Calculations on uranium trisilicide in Pm-3m, cubic (+0.5% biaxial strain in the (001) plane) with r2SCAN+rVV10 yield a density of states within about 0.2 eV of the Fermi energy of 0.679 states/eV per atom, an average Fermi velocity of 4.639 10⁵ m/s, a strain-induced change in total energy of 0.660 meV/atom and an average of the two in-plane principal stresses (tension taken as positive) of 1.356 GPa.

Calculations on Fe<sub>2</sub>Pt<sub>2</sub>Rh<sub>3</sub> in C2/m, monoclinic (on the lattice of Ir2Rh3Pt2) with r²SCAN yield a density of states within about 0.2 eV of the Fermi energy of 0.894 states/eV per atom, a spin polarisation in the vicinity of the Fermi level of -4.63 % and a maximum site-projected spin moment of 3.459 μB.

With optB86b-vdW, we obtain for CHf<sub>4</sub>OSi<sub>2</sub> in P-3m1, trigonal a density of states within about 0.2 eV of the Fermi energy of 0.353 states/eV per atom.

Calculations on MoRhW<sub>2</sub> in R-3m, rhombohedral with r²SCAN yield a density of states within about 0.2 eV of the Fermi energy of 1.052 states/eV per atom and an average Fermi velocity of 4.065 10⁵ m/s.

Calculations on AlGd<sub>2</sub>Rh<sub>3</sub> in R-3m, rhombohedral (at 5 GPa) with GGA-PBEsol yield a density of states within about 0.2 eV of the Fermi energy of 0.450 states/eV per atom, a spin polarisation in the vicinity of the Fermi level of -1.22 % and a maximum site-projected spin moment of 6.804 μB.

With OFR2, we obtain for TiCo5Al4 in P4/mmm (+3% uniaxial strain along [110]) a density of states within about 0.2 eV of the Fermi energy of 0.372 states/eV per atom, a spin polarisation in the vicinity of the Fermi level of 30.00 % and a maximum site-projected spin moment of 0.454 μB.

Calculations on Ni<sub>3</sub>Pt in P6<sub>3</sub>/mmc, hexagonal (on the lattice of Ni3Fe) with r²SCAN yield a density of states within about 0.2 eV of the Fermi energy of 1.248 states/eV per atom, a spin polarisation in the vicinity of the Fermi level of -77.45 %, a maximum site-projected spin moment of 0.772 μB and a local orbital moment on the most magnetic species of 0.018 μB.

With DFT-LDA, we obtain for Li<sub>4</sub>O<sub>4</sub>Ru in I4/m, tetragonal a density of states within about 0.2 eV of the Fermi energy of 0.341 states/eV per atom, a spin polarisation in the vicinity of the Fermi level of 81.85 % and a maximum site-projected spin moment of 1.760 μB.

With MS-PBEl, we obtain for Au<sub>2</sub>SbSn in P4/mmm, tetragonal (-1.6% uniaxial strain along [110]) a density of states within about 0.2 eV of the Fermi energy of 0.427 states/eV per atom, an average Fermi velocity of 11.93 10⁵ m/s, a strain-induced change in total energy of 3.526 meV/atom and a tension-positive uniaxial stress of -3.136 GPa.

Calculations on MnRu<sub>3</sub> in Pmmn, orthorhombic with r²SCAN yield a density of states within about 0.2 eV of the Fermi energy of 0.894 states/eV per atom.

Calculations on MgMnRh2 in Fm-3m with GGA-PBEsol (remark: not the ground state) yield a density of states within about 0.2 eV of the Fermi energy of 1.071 states/eV per atom, an average Fermi velocity of 2.293 10⁵ m/s, a spin polarisation in the vicinity of the Fermi level of 60.74 %, an isotropic shear modulus μ (Hill approximation) of 64.51 GPa, a Hill-averaged Young's modulus of 170.5 GPa and a C<sub>11</sub> of 199.6 GPa.

Calculations on CGe<sub>4</sub>Si<sub>4</sub>Sn in I-4m2, tetragonal with TM yield a density of states within about 0.2 eV of the Fermi energy of 0.169 states/eV per atom.

Calculations on HfTaSnTe6 in P3m1 (-3% uniaxial strain along [1-100]) with rev-vdW-DF2 yield a density of states within about 0.2 eV of the Fermi energy of 0.621 states/eV per atom, a strain-induced change in total energy of 4.542 meV/atom and a tension-positive uniaxial stress of -1.570 GPa.

Calculations on GaMn<sub>3</sub> in Pmm2, orthorhombic with HSE12s yield a density of states within about 0.2 eV of the Fermi energy of 0.527 states/eV per atom, a spin polarisation in the vicinity of the Fermi level of -56.27 %, a maximum site-projected spin moment of 4.533 μB and a ΔE (vs. P63/mmc phase) of 111.1 meV/atom. As measured, GaMn3 (I4/mmm) has an ordered moment of 3 μB (powder, for Mn, neutron diffraction).

Calculations on Ca2La2Pd2CuAg in Cm (at 0.5 GPa) with DFT-LDA yield a density of states within about 0.2 eV of the Fermi energy of 0.705 states/eV per atom.

Calculations on tetragonal yttrium dicarbide in I4/mmm, tetragonal (-1% uniaxial strain along [110]) with HSE yield a density of states within about 0.2 eV of the Fermi energy of 0.217 states/eV per atom, an average Fermi velocity of 10.65 10⁵ m/s, a strain-induced change in total energy of 0.957 meV/atom and a tension-positive uniaxial stress of -2.271 GPa.